Simulation summary

When CaYCuAs2 (P63mc) is calculated with r2SCAN, the formation energy is -1.27 eV/atom. When SrHgSbH (No. 164) is calculated with PBEsol, the formation energy is -0.51 eV/atom. When Cs3In4Bi4 (No. 139) is calculated with r2SCAN+rVV10, the formation energy is -0.38 eV/atom. When Tl2WO4 (C2/m) is calculated with r2SCAN, the formation energy is -1.75 eV/atom. When Tl2WO4 (phase not stated) is measured, the formation enthalpy is -1159 kJ/mol, or -1.716 eV/atom (298 K). When La2Bi3Te3I9 (No. 8) is calculated with HSE06+D3, the formation energy is -0.98 eV/atom. We ran PBEsol on rock-salt thorium monoselenide and found that its formation energy is -1.60 eV/atom. We ran r2SCAN+rVV10 on Tl2Pd3AuSe6 (No. 164) and found that its formation energy is -0.34 eV/atom. We ran PBEsol on diyttrium carbide (Y2C) (No. 166) and found that its formation energy is -0.33 eV/atom. When Hg5O2 (P-1) is calculated with rVV10, the formation energy is -0.19 eV/atom. When Nb3TeCl7 (No. 156) is calculated with r2SCAN+rVV10, the formation energy is -1.53 eV/atom. When Bi2HgSn2F4 (P-3m1) is calculated with r2SCAN, the formation energy is -1.37 eV/atom. When PdSn4 (No. 68) is calculated with r2SCAN, the formation energy is -0.15 eV/atom. Experimentally, it has a formation enthalpy of -135 kJ/mol. When ScIrGe (No. 62) is calculated with r2SCAN, the formation energy is -1.03 eV/atom. When Pb2CdTeO6 (No. 148) is calculated with r2SCAN, the formation energy is -1.27 eV/atom. When δ-YH2 (Fm-3m) is calculated with r2SCAN, the formation energy is -0.80 eV/atom. In the lab, it shows a formation enthalpy of -0.777 eV per atom. We ran r2SCAN+rVV10 on orthorhombic barium germanate and found that its formation energy is -2.54 eV/atom. We ran r2SCAN+rVV10 on Hg3Te2I2 (No. 199) and found that its formation energy is -0.29 eV/atom. When KGaGe (No. 194) is calculated with PBE, the formation energy is -0.22 eV/atom. We ran HSE06 on SrGa2SnO6 (No. 148) and found that its formation energy is -2.10 eV/atom. We ran r2SCAN+rVV10 on Rb2LiGdCl6 (No. 225) and found that its formation energy is -2.46 eV/atom. When LiBr·H2O (No. 51) is calculated with r2SCAN+rVV10, the formation energy is -1.37 eV/atom. In experiments on LiBr(H2O) (phase not stated), the formation enthalpy is -158.4 kcal/mol (single crystal). We ran r2SCAN on SrCo2PtO6 (No. 65) and found that its formation energy is -1.42 eV/atom. We ran HSE06 on Tl2CaO2 (No. 166) and found that its formation energy is -1.50 eV/atom. We ran r2SCAN on Zn4PtO5 (No. 131) and found that its formation energy is -1.37 eV/atom. We ran r2SCAN on YbZnSi (No. 194) and found that its formation energy is -0.59 eV/atom. We ran r2SCAN on AuSiAs (R3m) and found that its formation energy is -0.10 eV/atom. We ran r2SCAN+rVV10 on LaHgI3Br2 (No. 6) and found that its formation energy is -1.32 eV/atom. We ran r2SCAN on SrSn2Bi2 (No. 164) and found that its formation energy is -0.30 eV/atom. When Th4MoRuC4 (Cmmm) is calculated with r2SCAN, the formation energy is -0.28 eV/atom. When Hf4Nb3Pt (No. 229) is calculated with r2SCAN, the formation energy is -0.20 eV/atom. When Sr3IrN3 (No. 176) is calculated with r2SCAN, the formation energy is -0.66 eV/atom. When Li3Rh (No. 225) is calculated with r2SCAN, the formation energy is -0.01 eV/atom.